DFT results

We ran HSE06@PBE on hemimorphite (H2Zn2SiO5) and found that its calculated band gap is 5.3 eV. We ran DFT (LDA) on cubic Mg2AuAg (Fm-3m) ((111) biaxial strain, ε∥ = +3%, ε⊥ = 0) and found that its calculated band gap is 0.0 eV. When BaPt5 (P6/mmm) (+1.5% biaxial strain in the (0001) plane, other dimensions held) is calculated with SCAN, the calculated band gap is 0.0 eV. When orthorhombic ordered W0.25Mo0.75Te2 (Pmm2) ((010) biaxial strain, ε∥ = +1.6%, ε⊥ = 0) is calculated with DFT-PBE, the calculated band gap is 0.7 eV. When tetragonal ZrSe2 (I41/amd) is calculated with DFT (LDA), the calculated band gap is 0.0 eV. As measured, ZrSe2 (P-3m1) has a band gap of 1.18 eV. When TiMoS2Se2 (Pm) (on the lattice of WMoS2Se2) is calculated with DFT (LDA), the calculated band gap is 0.0 eV. When wurtzite SiGe (P63mc) is calculated with DFT (LDA), the calculated band gap is 0.3 eV. As measured, Si0.5Ge0.5 (alloy, amorphous) has an optical gap of 1.43 eV (film, hydrogenated a-Si,Ge:H, about 50 at.% Ge, magnetron sputtered, Tauc plot). We ran HSE06@PBE on Ge3Si3N8 (Cc) (+3% biaxial strain in the (010) plane) and found that its calculated band gap is 4.2 eV.